Computed values

SrAg2GeS4 (space group I222), substitutional Na on the Ag site, 1/8 substitution by DD-RSH-CAM → calculated max. energy gap near EF 2.122 eV, calculated E_gap (HOMO-LUMO) 2.122 eV [measured: undoped SrAg2GeS4 (tetragonal Ag2BaGeS4 type, I-42m): band gap 1.73 eV (powder, diffuse reflectance)]
Pb7S2Se3Te2 (space group P-1), neutral Pb-site vacancy (next to 1 S and 5 Se), 28 atoms/cell by HSE06 hybrid DFT → calculated max. energy gap near EF 1.084 eV, calculated E_gap (HOMO-LUMO) 0.000 eV
RhAsS (space group Pca21), substitutional Ir on the Rh site, 1/8 substitution by HSE06 hybrid DFT → calculated max. energy gap near EF 1.927 eV, calculated E_gap (HOMO-LUMO) 1.927 eV [measured: undoped RhAsS (phase not stated): band gap 1.2 eV]
La2ScFeO6 (space group P-1), neutral O-site vacancy (site 2 of 3), 30 atoms/cell by HSEsol (remark: not the ground state) → calculated max. energy gap near EF 0.982 eV, calculated E_gap (HOMO-LUMO) 0.459 eV, M_tot per cell 13 Bohr magnetons, largest atomic spin magnetic moment 4.121 Bohr magnetons
Li6CuB4O10 (space group P1) by DFT (PBEsol) → calculated max. energy gap near EF 2.530 eV, calculated E_gap (HOMO-LUMO) 0.956 eV
K2TeBr4I2 (space group I4/m), neutral K-site vacancy, 36 atoms/cell by sX-LDA → calculated max. energy gap near EF 1.953 eV, largest atomic spin magnetic moment 0.063 Bohr magnetons
Mg8O2AsS5 (space group Cc), middle pair by DFT (PBEsol) (remark: doubtful) → calculated max. energy gap near EF 1.362 eV
zinc-blende ZnTe, substitutional Co on the Zn site, 1/27 substitution by r2SCAN meta-GGA → calculated max. energy gap near EF 1.011 eV, calculated E_gap (HOMO-LUMO) 1.011 eV [measured: undoped ZnTe (F-43m): band gap 2.26 eV (298 K)]
W2Mo2S5Te3 (space group Pm) by DFT-LDA → calculated max. energy gap near EF 0.540 eV, calculated E_gap (HOMO-LUMO) 0.540 eV
LaAlGeO5 (space group C2/c), substitutional N on the O site (3-fold site), 1/20 substitution by r2SCAN-L → calculated max. energy gap near EF 1.463 eV, calculated E_gap (HOMO-LUMO) 1.463 eV
fergusonite LaNbO4, substitutional Sc on the La site, 12.5% Sc-doped by rev-vdW-DF2 → calculated max. energy gap near EF 3.644 eV, calculated E_gap (HOMO-LUMO) 3.644 eV [measured: LaNbO4 (C2/c): optical gap 4.35 eV (from a fit that allows for excitons, at an unstated temperature, by diffuse reflectance, on a powder)]
SrS2 (space group C2/c), neutral S interstitial, 24 atoms/cell by HSE06 hybrid DFT → calculated max. energy gap near EF 2.240 eV, calculated E_gap (HOMO-LUMO) 2.240 eV [measured: SrS2 (C2/c): band gap 2.47 eV (nanostructure, diffuse reflectance)]